We ran DFT-LDA on cubic Laves phase HfV2 and found that its total magnetic moment per atom is 0.00 μB/atom. When fluorite-type strontium chloride [Fm-3m] (structure relaxed with r2SCAN+rVV10) is calculated with r2SCAN+rVV10 with independent particles and HSE06's gap, at 589 nm, the refractive index n is 1.71 and the birefringence δ is 0.000. In the lab, it shows a refractive index of 1.65 (at 589 nm). We ran DFT (PBE) on orthorhombic Cl3HgTl [Pnma] (remark: it relaxed far from the starting structure) and found that its volume per atom is 32.8 Å³ per atom. We ran vdW-DF2 on tetragonal lanthanum tetraboride [P4/mbm] and found that its a-axis length is 7.398 Å and its lattice parameter c is 4.249 Å. As measured, it has a = 7.3, c = 4.17 Å (ThB4 type). We ran rev-vdW-DF2 on 211 MAX phase AlCNb2 and found that its E_f is -0.57 eV per atom. We ran PBE+D3 on orthorhombic Cd4I3P2 [Pbca] and found that its a-axis length is 12.581 Å, its b lattice parameter is 12.918 Å and its lattice parameter c is 12.665 Å. Experiment gives Cd4I3P2 (Pbca) a = 12.654, b = 12.89, c = 12.725 Å (diffraction, on the paper's own axes). We ran r2SCAN+rVV10 on monoclinic InKSe2 [C2/c] and found that its E_f is -1.10 eV per atom. When NaCl-type terbium mononitride is calculated with DFT (r2SCAN), the elastic tensor component C33 is 344 GPa.